RbYbH3 (Pm-3m) by PBE => average volume per atom 18.4 Å^3/atom
TlBaI3 (R-3) by HSEsol => calculated bandgap energy 3.99 eV
LaAuSn (P63/mmc) by r²SCAN => average volume per atom 26.9 Å^3/atom
P2NH3S2 (Cm) by r²SCAN+D4 => formation energy from the elements -0.23 eV/atom
NaCu₂NbS₄ (Ama2) by r²SCAN+rVV10 => calculated bandgap energy 1.83 eV
MnO(OH) (Cm) by r²SCAN+U+rVV10 => net magnetization 0.00 Bohr magnetons per atom
K₂ZnSiO₄ (Pc) by PBE => D_calc 3.20 g/cc, energy above the convex hull of competing phases 6 meV/atom, crystal binding energy relative to isolated atoms 4.59 eV/atom
BeV2SiO8 (P-4) by r²SCAN => r2SCAN electronic dielectric constant 2.75
C-type aluminum metaphosphate, compare: mixture by PBEsol => V_PBEsol 11.61 Å^3/atom, PBEsol formation enthalpy ΔHf at 0 K -2.418 eV/atom [experimental value: volume 11.39 Å³/atom (diffraction)]
CsTlCu₂Se₂ (P4mm) by r²SCAN => net magnetization 0.00 Bohr magnetons per atom
MgMnPF (P4/nmm) by r²SCAN => formation energy from the elements -1.62 eV/atom
SrZrO3 (Cmcm) by HSE06 => calculated smallest direct band-gap energy Eg,dir 5.10 eV
YAcPtS3 (Cmcm) by r²SCAN => net magnetization 0.00 Bohr magnetons per atom
LuOsIrB₂ (C2/c) by r²SCAN => formation energy from the elements -0.66 eV/atom
UTa₄C₅ (C2/m) by r²SCAN => formation energy from the elements -0.65 eV/atom
MoRu3Ga2 (P-3m1) by r²SCAN => DOS(EF)/(mean DOS on the emptier side) 0.28, average density of states on the emptier side 0.71 per eV per atom
wolframite-type manganese molybdate by r²SCAN+U => formation energy from the elements -2.07 eV/atom [experimental value: MnMoO4 (C2/m): formation enthalpy -284.8 kcal/mol (298 K, solution calorimetry)]
Mn2Sb6Se11 (P-3m1) by r²SCAN+rVV10 => net magnetization 0.00 Bohr magnetons per atom
LuMgPt (P-62m) by r²SCAN => formation energy from the elements -1.01 eV/atom
4H-strontium manganite, double counting: following, kelvin: 600 by PBEsol+DMFT at 600 K, paramagnetic => paramagnetic DFT+DMFT gap 2.2 eV, largest long-lived local moment of the paramagnet along a single axis from dynamical mean-field theory 2.9 μ_B, max. local √⟨m_z²⟩ (DMFT) 3.12 μ_B [experimental value: SrMnO3 (4H hexagonal perovskite, P63/mmc): band gap 2.5 eV (film, UV-Vis transmission)]
Cs2NiSnF6 (Fm-3m) by r²SCAN+U => average volume per atom 17.5 Å^3/atom
rubidium indium molybdate (P-3) by r²SCAN => calculated bandgap energy 4.59 eV
LiSrNiF₆ (Pmmm) by r²SCAN+U => D_calc 3.92 g/cc, energy above the convex hull of competing phases 65 meV/atom
BaMnSbF (P4/nmm) by r²SCAN => maximum on-site magnetic moment 4.19 μ_B, μ_0M_s 0.00 T, energy change from FM to the most stable non-FM ordering -318 meV per magnetic atom [experimental value: ordered moment 3.66 μB (tetragonal ZrCuSiAs-type, for Mn, 4 K, neutron powder diffraction)]
TiFe₃Co₄ (P4/mmm), transition: Curie by PBE force theorem, Monte Carlo => force-theorem Curie point 1310 K
cobalt metaborate (Pc) by r²SCAN => maximum on-site magnetic moment 2.47 μ_B, μ_0M_s 0.00 T, energy change from FM to the most stable non-FM ordering -12.2 meV per magnetic atom
La₃Ru₄Sn₄ (I-43m) by r²SCAN => D_calc 8.24 g/cc, energy above the convex hull of competing phases 57 meV/atom, crystal binding energy relative to isolated atoms 5.05 eV/atom, D(EF) 0.94 per eV per atom
PbI2 (P42/nmc) by PBE => average volume per atom 43.5 Å^3/atom [experimental value: PbI2 (R-3m): volume 41.84 Å³/atom (diffraction)]
Rb₂CoI₄ (P2₁/m) by r²SCAN+rVV10 => D_calc 4.20 g/cc, energy above the convex hull of competing phases -36 meV/atom, crystal binding energy relative to isolated atoms 2.90 eV/atom [experimental value: density 4.02 g/cm³ (Sr2GeS4 type, single crystal, measured density)]
CrFeNi₂ (P4₂/mmc) by r²SCAN => formation energy from the elements 0.00 eV/atom
CsNaAu2S2 (Cm) by r²SCAN+rVV10 => net magnetization 0.00 Bohr magnetons per atom
cesium stannate (Cmcm) by r²SCAN => elastic shear modulus 19 GPa, Young's modulus E 49 GPa